r2SCAN0 run on SrPdZr7O16 (#1), treated as non-magnetic finished: atomic volume = 13 Å³/atom
r2SCAN+rVV10 run on LiRhTe2 (P-3m1) finished: net magnetic moment μ = 0.0 μB per atom
r2SCAN+rVV10 run on cubic Sc2O3 (#206), treated as non-magnetic finished: calculated density = 3.88 g/cm^3, cohesive energy Ec = 7.31 eV/atom [lab value: Sc2O3 (Ia-3): cohesive energy = 7.03 eV per atom (with the zero-point motion left in, extrapolated to 0 K, from enthalpies of formation and atomisation); Sc2O3 (body-centred cubic, Ia-3): density = 3.864 g/cm³]
hybrid DFT (HSE06) run on Ba3Ti2O7 (#42) finished: theoretical E_gap = 3.9 eV
r2SCAN+rVV10 run on Ba4SnS5 (#79) finished: bulk modulus B0 = 44 GPa
r2SCAN+rVV10 run on HgCd2SeS2 (#36) finished: net magnetic moment μ = 0.0 μB per atom
DFT (r2SCAN) run on Ti16CoC8As7 (#38) (remark: the magnetic order is undecided) finished: net magnetic moment μ = 0.0 μB per atom
DFT (r2SCAN) run on Sc4TiN4 (#166), (0001) surface finished: work function = 4.6 eV
a fit to the RPA's screening (on r2SCAN's bands) run on LaInS3 (Pnma) finished: inverse screening length = 1.31 Å⁻¹
r2SCAN+U ΔSCF, scaled to measurement run on NaYI4 (#13) finished: estimated lowest 4f→5d absorption energy of Ce³⁺ = 3.14 eV
DFT (r2SCAN) run on LaZrPt (#129), neutral vacancy on the Zr sublattice finished: ΔM_tot per vacancy = 0.00 Bohr magnetons
DFT (r2SCAN) run on Li8Pb3 (#166), (01-15) surface finished: surface energy γ = 0.7 J m⁻²
DFT (r2SCAN) run on HfOsAs (#216) finished: shear modulus G = 56 GPa, modulus of elasticity in tension = 152 GPa
hybrid DFT (HSE06) run on AgV3O8 (#11) finished: ΔEf = -2.1 eV/atom
DFT (r2SCAN) run on ZnTeO4 (#65) finished: atomic volume = 11 Å³/atom
hybrid DFT (HSE06) run on CuAl2AsSe2 (#119) finished: theoretical E_gap = 1.8 eV